First-principles data

## WSc₆O₁₂ [R3̄, no. 148], uniaxially strained by -2% along [11̄00]
r2SCAN results
atomic volume: 11 A^3/atom
lab value: unstrained WSc6O12 (R-3): volume 11.66 Å³/atom (diffraction)

## In2Al2Se3Te [Pm]
r2SCAN+D3(BJ) results
remark: doubtful: it includes the strain energy of another functional's geometry
ΔEf: -0.7 eV atom⁻¹

## In₃BP₄ [R3̄m, no. 166], under an applied pressure of 6 GPa
GFN1-xTB (tight binding) results
atomic volume: 17 A^3/atom

## SbSeI [P63mc]
LDA results
ΔEf: -0.5 eV atom⁻¹
lab value: SbSeI (Pnma): formation enthalpy -77.31 kJ/mol (powder, 298 K, electromotive force)

## C11b Cr2Al [I4/mmm], at 6 GPa
GW (G₀W₀@PBEsol) results
DOS within ~0.2 eV of EF: 0.825 states/eV per atom
average band velocity magnitude at EF: 2.749 10⁵ m/s

## ScNbZr2Ti4As4 [Amm2]
MACE-MPA-0 (machine-learned potential) results
softest optical mode frequency at q = 0 (negative if unstable): 73.80 cm^-1

## PtAgMo [Cmmm, no. 65]
HSE06 results
calculated band-gap energy: 0.0 eV

## ZnCr₂N [P6₃/mmc, no. 194]
LAK results
remark: doubtful: it includes the strain energy of another functional's geometry
ΔEf: 0.2 eV atom⁻¹

## BeSe2 [Pnnm], at 2 GPa
PBEsol results
atomic volume: 17 A^3/atom

## Hf2TiVO8 [Pmm2]
r2SCAN results
DOS within ~0.4 eV of EF: 0.132 states/eV per atom
spin polarization around the Fermi energy: 99.15 %
maximum site-projected spin moment: 1.033 Bohr magnetons

## Ti₇Ir [I4/mmm, no. 139]
SevenNet-l3i5 (machine-learned potential) results
remark: doubtful: it relaxed to a cell whose proportions differ from the given one's by over 8%
polycrystalline shear modulus in the Voigt-Reuss-Hill approximation: 9.49 GPa
E_VRH: 27.47 GPa
relative total energy (Fm3̄m phase taken as zero): -42.12 meV per atom
Poisson's ratio (Voigt–Reuss–Hill average): 0.448
longitudinal sound speed in the polycrystalline material: 3.908 km s⁻¹
isotropic aggregate VS: 1.201 km s⁻¹

## Sn₃MoSe₈ [P3m1, no. 156]
rev-vdW-DF2 results
ΔEf: -0.3 eV atom⁻¹

## AlGaIr₄Fe₂ [P4/mmm, no. 123]
PBEsol results
longitudinal sound speed in the polycrystalline material: 5.017 km s⁻¹
isotropic aggregate VS: 2.509 km s⁻¹
Debye temperature from elastic constants: 353.1 K

## Fr₂TeCl₆ [Fm3̄m, no. 225], ε_biax = +1.6% in the (110) plane
PET-MAD-S 1.6 (machine-learned potential) results
atomic volume: 32 A^3/atom

## Ga₂BaB₂O₇ [Cmcm, no. 63], (001) plane strained biaxially by -4.5%, remaining dimensions unchanged
HSE06 results
average nearest-neighbor distance: 1.608 Å
shortest Ba–neighbor distance in the first coordination shell: 2.581 Å
maximum first-shell bond length around barium: 2.628 Å

## Rh₆NbHf₃Y₂ [I4mm, no. 107]
PET-OMat-S (machine-learned potential) results
remark: without LO-TO splitting
highest optical phonon frequency at Γ: 181 cm^-1

## MoMn3Pd12 [P4/mmm], at 6 GPa
r2SCAN results
total magnetic moment per atom: 0.9 μB per atom

## Ni₂CoMoSi₅ [Imm2, no. 44], (100) plane strained biaxially by +2%, remaining dimensions unchanged
r2SCAN results
average nearest-neighbor distance: 2.342 Å
shortest Co–neighbor distance in the first coordination shell: 2.311 Å
maximum first-shell bond length around cobalt: 2.423 Å

## Zr₆Ag₇F₃₁ [R3̄, no. 148], uniaxially strained by -1% along [112̄0]
PET-OMat-S (machine-learned potential) results
atomic volume: 13 A^3/atom
lab value: unstrained Zr6Ag7F31 (R-3): volume 12.61 Å³/atom (diffraction)

## AlGaMgS₃Se [Cc, no. 9]
r2SCAN results
effective mass of electrons: 0.25 m_0

## Sn₂Mn₂LaN [Cmmm, no. 65]
PBEsol results
atomic volume: 18 A^3/atom

## Li₂Pb₂STeF₂ [P4mm, no. 99]
LDA results
ΔEf: -1.5 eV atom⁻¹

## Al₃N₂P [Cmc2₁, no. 36]
PET-OMAD-S (machine-learned potential) results
atomic volume: 13 A^3/atom

## ordered Ba₀.₅Sr₀.₅In [R3m, no. 160]
SOGGA results
DOS within ~0.2 eV of EF: 0.447 states/eV per atom
average band velocity magnitude at EF: 2.566 10⁵ m/s

## ScCu2Al3 [P6/mmm], on the lattice of YCu2Al3
r2SCAN+SOC results
DOS within ~0.2 eV of EF: 0.278 states/eV per atom

## ordered ZnSe₀.₂Te₀.₈ [I4̄, no. 82]
SevenNet-0 (machine-learned potential) results
K0: 43 GPa

## Al₂NiPt [Fm3̄m, no. 225]
PBEsol results
ΔEf: -0.8 eV atom⁻¹

## ordered AlSb₀.₈₇₅As₀.₁₂₅ [Fmm2, no. 42]
evGW0@r2SCAN results
calculated minimum direct band gap: 1.823 eV

## La₂STeH₂ [P3̄m1, no. 164]
r2SCAN results
atomic volume: 20 A^3/atom

## Pt₂B [P6₃/mmc, no. 194]
r2SCAN results
atomic volume: 13 A^3/atom

## Al₆Ag₂NiPt [Amm2, no. 38]
HISS results
calculated band-gap energy: 0.0 eV

## Ge₅SSe₃Te [R3m, no. 160], R3m ordering, 14% unlike pairs
r2SCAN results
configurational energy relative to the ordered R3m structure containing 29% unlike pairs: -0.440 meV per atom